At the r2SCAN+rVV10 level, Rh$_5$PtAl$_6$ in Cmmm, No. 65 shows a volume of 13.3 Å³/atom.
At the EAM (force field) level, Pt$_5$Au$_3$ in R$\bar{3}$m, No. 166 shows a volume of 15.7 Å³/atom.
At the r²SCAN level, Y$_2$Ag in P$\bar{6}$2m, No. 189 (external pressure of 1 GPa) shows a volume of 27.1 Å³/atom.
At the PBEsol level, Ti$_2$MoRh in P4/mmm, No. 123 (33% unlike-species pairs, P4/mmm ordering) shows a volume of 14.8 Å³/atom.
Measurements on CrCl3 (P3212) find a volume of 22.60 Å³/atom (diffraction). At the r²SCAN level, CrCl$_3$ in Pm$\bar{3}$m, No. 221 (remark: not the ground state) shows a volume of 26.0 Å³/atom.
According to PBEsol, Ti$_3$Re$_8$Al in P3m1, No. 156 (+3% isotropic strain within the (0001) plane) has a volume of 16.3 Å³/atom.
At the r²SCAN level, BeGa$_2$Te$_4$ in I$\bar{4}$, No. 82 (+2% isotropic strain within the (001) plane) shows a volume of 29.6 Å³/atom.
According to r²SCAN, Zr$_3$Pd$_5$ in P4/mmm, No. 123 has a volume of 17.6 Å³/atom.
According to PBEsol, LuTi$_3$N$_4$ in P6$_3$/mmc, No. 194 has a volume of 10.1 Å³/atom.
At the rev-vdW-DF2 level, In$_3$Ag$_2$Co$_2$Sb$_3$ in P3m1, No. 156 shows a volume of 22.1 Å³/atom.
At the PBEsol level, Ti$_3$Nb$_2$Ru$_3$ in Cmmm, No. 65 shows a volume of 15.0 Å³/atom.
At the HSE06 level, ZnHgSSe in P3m1 (-3% biaxial strain in the (10-10) plane) shows a volume of 23.8 Å³/atom.
According to LAK, In$_2$Sc$_3$GaN$_6$ in Pm, No. 6 has a volume of 11.8 Å³/atom.
At the PET-MAD-S 1.6 (machine-learned potential) level, V$_3$Cr$_3$Sb$_2$ in R32, No. 155 (external pressure of 20 GPa) shows a volume of 12.8 Å³/atom.
At the MACE-MPA-0 (machine-learned potential) level, CaAl2S4 in I422 shows a volume of 22.2 Å³/atom.
According to PET-OMAD-S (machine-learned potential), Au$_4$In$_3$Sn$_3$Sb$_2$ in R3m, No. 160 (-0.5% isotropic strain within the (0001) plane) has a volume of 24.5 Å³/atom.
According to r²SCAN, Y$_2$FeC in Immm, No. 71 (non-spin-polarized) has a volume of 20.9 Å³/atom.
At the PBEsol level, Fe$_3$Co$_4$Sn in P4/mmm, No. 123 shows a volume of 11.9 Å³/atom.
At the PBEsol level, Sc2Pd11AuIn2 in I4/mmm shows a volume of 15.6 Å³/atom.
According to r²SCAN, Li$_4$Ge$_2$S$_5$O in Cm, No. 8 has a volume of 18.1 Å³/atom.
Experiment gives unstrained NiS (P63/mmc) a volume of 13.71 Å³/atom (300 K, diffraction). According to LDA, NiAs-type NiS (-0.75% isotropic strain within the (0001) plane) has a volume of 12.2 Å³/atom.
According to PBEsol, SnSc2Se2Te2 in C2 (Imm2 order) has a volume of 27.3 Å³/atom.
According to EAM (force field), Ti$_4$Cu$_3$ in I4/mmm, No. 139 has a volume of 15.2 Å³/atom.
According to PET-OMAD-S+D3(BJ) (machine-learned potential), SiHBr$_3$ in P6$_3$, No. 173 (remark: doubtful: it relaxed to a cell whose proportions differ from the given one's by over 8%) has a volume of 26.6 Å³/atom.